PbFBr [Cmcm, orthorhombic] was studied in HSE06, where its calculated direct gap E_g,dir equals 3.810 eV.

Within TASK, AgCd2AlSe4 [I-42m, tetragonal] is found to have a calculated direct gap E_g,dir of 2.191 eV.

lithium hexafluorotitanate (Li2TiF6) [P42/mnm, tetragonal] (at 9 GPa) was studied in SOGGA, where its calculated direct gap E_g,dir equals 4.579 eV.

K3Na2AuO2Te [P-4m2] (-1% biaxial strain in the (001) plane) was studied in r2SCAN+D4, where its calculated direct gap E_g,dir equals 1.900 eV.

K6ZnCdH10 [I-42m, tetragonal] ((001) biaxial strain, ε = -1%) was studied in HSE06@PBE, where its calculated direct gap E_g,dir equals 4.720 eV.

YLuH2O2S2 [Pm, monoclinic] ((001) biaxial strain, ε = +1.2%) was studied in DSH, where its calculated direct gap E_g,dir equals 5.005 eV and its 50th-percentile optical transition energy equals 8.932 eV.

Zr4Te3SeH4I4 [R3m, rhombohedral] was studied in PBE0, where its calculated direct gap E_g,dir equals 3.102 eV.

Within TPSSh, Mg2PbZnTe4 [Pm, monoclinic] (+1.5% [100] uniaxial strain, lateral dimensions fixed) is found to have a calculated direct gap E_g,dir of 2.063 eV and a 50th-percentile optical transition energy of 4.673 eV.

Within DD-RSH-CAM, LiSb3O4Br2 [Amm2, orthorhombic] is found to have a calculated direct gap E_g,dir of 3.917 eV.

Within evGW@r2SCAN, SiO2 [P6222] (+1.2% uniaxial strain along [0001]) is found to have a calculated direct gap E_g,dir of 9.912 eV. Experimentally, unstrained SiO2 (P42/mnm) has an optical gap of 8.75 eV (single crystal, 290 K, optical absorption threshold).

NaBSe2 [I-42d, tetragonal] was studied in vdW-DF-C09, where its calculated direct gap E_g,dir equals 2.799 eV.

TiZr3S4Se4 [P3m1, trigonal] (uniaxially strained by +0.5% along [1-100]) was studied in rev-vdW-DF2 (remark: doubtful: the gap is so narrow that the bands may be crossed or inverted), where its calculated direct gap E_g,dir equals 0.213 eV.